Calculated properties

intermetallic Tb₂Co₂In (space group P4/mbm)
functional: DFT-PBE
mean atomic volume: 20.1 Å3/atom

calcium copper oxychloride (space group I4/mmm)
functional: MACE-MPA-0 (machine-learned potential)
mean atomic volume: 16.9 Å3/atom
experiment: volume 15.99 Å³/atom (diffraction)

yttrium scandium aluminum nitride (YScAlN₃) (space group P3m1), +1.5% biaxial strain in the (0001) plane
functional: DFT-PBE
mean atomic volume: 11.8 Å3/atom

Ge₃Si₂C (space group Cm)
functional: PET-OMAD-S (machine-learned potential)
mean atomic volume: 18.9 Å3/atom

Mo2S3Se (space group Cm)
functional: PBE+D3(BJ)
mean atomic volume: 17.8 Å3/atom

ordered Zr₀.₂₅Ti₀.₇₅Si₀.₇₅Ge₀.₂₅ (space group Pm)
functional: DFT-r2SCAN
mean atomic volume: 15.8 Å3/atom

zinc titanium tin oxide (Zn₂TiSnO₆) (space group R3)
functional: PET-OMat-S+D3(BJ) (machine-learned potential)
mean atomic volume: 11.0 Å3/atom

TiZrMo4N6 (space group P3m1)
functional: WC
mean atomic volume: 10.2 Å3/atom

intermetallic RuRh (space group C2), at 12 GPa
functional: PET-OMAD-S (machine-learned potential)
mean atomic volume: 12.9 Å3/atom

2H-gallium phosphide
functional: PET-MAD-S 1.6 (machine-learned potential)
mean atomic volume: 20.2 Å3/atom
experiment: GaP (F-43m): volume 20.24 Å³/atom (diffraction)

cobalt hafnium germanide (Co₄Hf₄Ge₇) (space group I4/mmm)
functional: DFT-PBE
mean atomic volume: 15.1 Å3/atom

hafnium titanium nitride (HfTi₂N₃) (space group P3̄m1), -0.8% biaxial strain in the (11-20) plane
functional: DFT-PBEsol
mean atomic volume: 9.9 Å3/atom

alpha-NaH₂N (space group Fddd)
functional: PET-OMAD-S (machine-learned potential)
mean atomic volume: 11.4 Å3/atom
experiment: volume 11.79 Å³/atom (diffraction)

hafnium niobium nitride (Hf₅NbN₆) (space group C2/m), -1.5% biaxial strain in the (001) plane
functional: PET-OMat-S (machine-learned potential)
mean atomic volume: 11.4 Å3/atom

ordered Zr₀.₅Ti₀.₅O₂ (space group P2/c), +1.2% biaxial strain in the (001) plane
functional: DFT-PBEsol
mean atomic volume: 12.9 Å3/atom

alpha-quartz silica (space group P3₂21)
functional: PBE+D3(BJ)
mean atomic volume: 12.1 Å3/atom
experiment: volume 12.55 Å³/atom (diffraction)

intermetallic MoW₆Co (space group P6̄m2)
functional: vdW-DF-cx
mean atomic volume: 15.4 Å3/atom

GaAlNP (space group P3m1)
functional: PET-OMAD-S (machine-learned potential)
mean atomic volume: 15.2 Å3/atom

CoNiGeSi (space group Pmn21)
functional: DFT-PBEsol
mean atomic volume: 12.2 Å3/atom

cobalt zirconium silicide (Co₂ZrSi₂) (space group I4/mmm), +1% biaxial strain in the (001) plane
functional: DFT-PBEsol
mean atomic volume: 13.4 Å3/atom

zirconia (space group P4₂/nmc)
functional: AM05
mean atomic volume: 11.2 Å3/atom
experiment: volume 11.16 Å³/atom (diffraction)

barium aluminum silicide (BaAlSi) (space group P6̄m2), -0.5% biaxial strain in the (0001) plane
functional: DFT-PBEsol
mean atomic volume: 26.7 Å3/atom

Co₂OTe (space group P3m1), +3.6% uniaxial strain along [11-20]
functional: DFT-PBEsol
mean atomic volume: 14.7 Å3/atom

Mn3Co3Sn2 (space group P4mm), +2.25% uniaxial strain along [100]
functional: DFT-PBEsol
remark: not the ground state
mean atomic volume: 13.2 Å3/atom

hexagonal barium titanate, -1% uniaxial strain along [1-100]
functional: DFT-PBE
mean atomic volume: 13.4 Å3/atom
experiment: unstrained BaTiO3 (P63/mmc): volume 13.21 Å³/atom (296 K, diffraction)

LiAg2Al (space group P4/mmm), +1.5% biaxial strain in the (001) plane
functional: DFT-r2SCAN
mean atomic volume: 15.9 Å3/atom
experiment: unstrained LiAg2Al (Fm-3m): volume 15.74 Å³/atom (diffraction)

Mg3Cu5O8 (space group Pm)
functional: MACE-MPA-0 (machine-learned potential)
mean atomic volume: 11.9 Å3/atom

intermetallic Ba₁₀InAl₁₀Sn (space group Pmm2)
functional: MACE-MPA-0 (machine-learned potential)
mean atomic volume: 32.7 Å3/atom

wurtzite zinc selenide (space group P6₃mc), -0.75% biaxial strain in the (0001) plane
functional: PET-OMat-S+D3(BJ) (machine-learned potential)
mean atomic volume: 22.4 Å3/atom
experiment: unstrained ZnSe (P63mc): volume 22.39 Å³/atom (diffraction)

tungsten zirconium telluride (WZr₃Te₈) (space group Imm2)
functional: rev-vdW-DF2
mean atomic volume: 29.0 Å3/atom

ordered AlP₀.₄As₀.₆ (space group R3m), -1% biaxial strain in the (0001) plane
functional: DFT-PBE
mean atomic volume: 22.1 Å3/atom

η-AuSn4 (space group Ccce), -1.5% biaxial strain in the (001) plane
functional: DFT-PBEsol
mean atomic volume: 24.3 Å3/atom
experiment: unstrained AuSn4 (Aea2): volume 24.84 Å³/atom (diffraction)